formula & space group & system & theory & remark & result & experiment \\
\hline
niobium monophosphide & I4_1md & (1 1 0) face, 5.9 Å slab & LAK & - & electron affinity 3.78 eV & - \\
In2Al2Sb3N & Cmm2 & - & r2SCAN meta-GGA & - & average Al nearest-neighbor distance 1.921 Å & - \\
NiPtGeSi & P2_1/m & (0 1 0) face, 3.6 Å slab & r2SCAN meta-GGA & doubtful: it includes the strain energy of another functional's geometry & surface formation energy 1.11 J/m^2 & - \\
Zr6CN5 & Cmmm & (0 1 0) face, 6.9 Å slab & GGA-PBE & - & work function Φ 2.14 eV & - \\
CuPt-ordered AlInP2 & - & (11-20) face, 8.0 Å slab & GGA-PBE & - & calculated lowest direct bandgap 1.768 eV & In0.5Al0.5P (zincblende random alloy, F-43m): smallest direct gap = 2.6 eV (film, low-temperature optical absorption) \\
tungsten disulphide & - & neutral sulfur-on-tungsten antisite defect in a sheet, supercell size: 36 atoms & HSEsol & - & ionization energy 5.69 eV & - \\
WMoS2Se2 & P-6m2 & - & GFN1-xTB (tight binding) & - & calculated largest Eg near the Fermi energy 1.358 eV; calculated E_LUMO − E_HOMO 1.358 eV & WMoS2Se2 (alloy, P63/mmc): optical gap = 1.74 eV (nanostructure, UV-Vis absorbance) \\
Nb4N5 & I4/m & (0 0 1) face, 4.3 Å slab & rev-vdW-DF2 & - & density of electronic states g(E) within roughly 0.2 eV on either side of the Fermi level 0.249 states/eV per atom & - \\
zincblende gallium(III) nitride & - & tin substituting for nitrogen, 1 in every 27 substituted & GGA-PBEsol & doubtful & total magnetization of the cell 0.317 μ_B; largest local spin magnetic moment μ_spin 0.058 μ_B & - \\
Ta3Ge4Si2 & C2 & (0 0 1) face, 13.4 Å slab & optB88-vdW & - & work function Φ 4.50 eV & - \\
GeSiO4 & P-42_1m & (0 0 1) face, 5.6 Å slab & rigid-ion Morse (force field) & - & surface formation energy 1.22 J/m^2 & - \\
vacancy-ordered double perovskite cesium hexachlorohafnate & - & (1 1 1) face, 17.8 Å slab & HSE06@PBE & - & ionization energy 7.79 eV & - \\